Bi_Se in Ba1 Mg1 Se2 (space group No. 166) (1 of 14 replaced) was studied in AM05, where its net spin moment of the cell equals 0.923 μB and its largest spin moment on one atom equals 0.475 μB.
Within DFT-PBEsol, Al_In in Au2 Bi1 In1 (space group No. 187) (1 of 8 replaced) (remark: doubtful) is found to have a substitution energy of 0.10 eV.
Within vdW-DF-cx, Zn_Al in Al1 Li2 Pd1 (space group No. 216) (1 of 8 replaced) is found to have a density of states within about 0.4 eV of the Fermi level of 0.374 states/eV per atom.
Within DFT-PBEsol, Si5Ge2CSn2 (space group Imm2) is found to have a density of 4.275 g/cm³, a mean distance to the nearest neighbour of 2.318 Å, a lattice constant a of 3.856 Å, a lattice constant b of 3.866 Å, a lattice constant c of 27.89 Å and a mean distance from Ge to its 4 nearest neighbours of 2.405 Å.
The (110) surface of MnCoPd2 (space group Pmmm) (8.9 Å film) was studied in DFT (r2SCAN) (remark: doubtful: it includes the strain energy of another functional's geometry), where its surface energy equals 1.43 J/m².
a (001)-oriented In2 O6 W1 surface (space group No. 136) (4.8 Å thick film) was studied in WC (remark: doubtful: it includes the strain energy of another functional's geometry), where its surface energy equals 1.50 J/m².
In4AlGaN6 (space group Cm) was studied in PET-OMat-S (machine-learned potential), where its volume equals 14.3 Å³ per atom.
Within DFT-PBE, ordered PtSi₀.₅Ge₀.₅ (space group No. 26) is found to have an energy of formation of -0.55 eV per atom.
A free-standing 2D crystal of ordered In₀.₅Ga₀.₅Se (space group No. 164) (3L) was studied in PBE+D3(BJ) (remark: doubtful), where its ionization potential equals 5.53 eV.
Within PBE+D3(BJ), a (001)-oriented Au1 In4 surface (space group No. 68) (12.8 Å thick film) is found to have a density of states within about 0.2 eV of the Fermi level of 0.453 states/eV per atom.
Within DFT-PBEsol, a (110)-oriented Ga4 Pt1 surface (space group No. 68) (5.0 Å thick film) is found to have a surface energy of 0.73 J/m².
O_F (10-fold site) in sodium yttrium fluoride (NaYF₄) (space group No. 166) (doped with 6.25% oxygen) was studied in DFT-PBE, where its change in volume per atom equals 0.464 %.
In the lab, Ca2PbO4 (Pbam) shows an optical gap of 2.94 eV (from a Tauc plot, at an unstated temperature, by diffuse reflectance, on a powder). The (010) surface plane of calcium plumbate (Ca₂PbO₄) (space group No. 55) (19.8 Å thick film) was studied in HSE06@PBE, where its theoretical band gap equals 2.65 eV.
ordered Sr₀.₅Ca₀.₅H₂ (space group No. 26) was studied in PET-MAD-S 1.6 (machine-learned potential) (remark: without LO-TO splitting), where its top optical phonon equals 1141 cm⁻¹.
Within DFT (r2SCAN), P_Te (site 4 of 5) in ordered W₀.₅Mo₀.₅Te₁.₂₅S₀.₂₅Se₀.₅ (space group No. 8) (1 of 10 replaced) (remark: doubtful: it includes the strain energy of another functional's geometry) is found to have a substitution energy of 0.25 eV.
Within DFT (r2SCAN), Nb substituting for Zr (site 1 of 3) in ZrSiC2 (space group P3m1) (16.7% Nb) (remark: doubtful: the moment doesn't fit the electron count, so bands are partly filled on this k-mesh) is found to have a net spin moment of the cell of 0.594 μB and a largest spin moment on one atom of 0.132 μB.
The (110) surface of chalcopyrite CuGaS2 (space group I-42d) (5.7 Å film) was studied in DFT-PBE, where its mean distance to the nearest neighbour equals 2.266 Å, its distance between the film's outermost nuclei equals 4.359 Å and its shortest distance between two atoms equals 2.227 Å.
Within AM05, a (100)-oriented ordered In₀.₈Ga₀.₂P₀.₂As₀.₈ surface (space group No. 119) (4.2 Å thick film) is found to have a surface energy of 0.45 J/m².
tavorite FeSO₄F (space group No. 15) was studied in DFT-PBEsol (remark: not the ground state), where its elastic Debye temperature equals 478.5 K.
Within DFT-PBE, the (101̄0) surface plane of sudburyite (palladium antimonide) (10.6 Å thick film) is found to have a work function of 4.51 eV.
Within PET-OMat-S (machine-learned potential), the (10-10) surface of Co2NiSi6 (space group P-3m1) (9.8 Å film) is found to have a surface energy of 1.73 J/m².
Within Stillinger-Weber (force field), ordered Cd₀.₈Hg₀.₂Te (space group No. 82) is found to have an elastic constant C44 of 22.24 GPa.
The (010) surface of PtPdGe2 (space group Pmn21) (5.8 Å film) was studied in DFT-PBEsol (remark: doubtful: it includes the strain energy of another functional's geometry), where its surface energy equals 1.55 J/m².
Within DFT-PBEsol, a film, in (0001) orientation, of Al3 Cu2 (~10 Å thick, outermost Al replaced by Sn) is found to have a work function of 4.23 eV.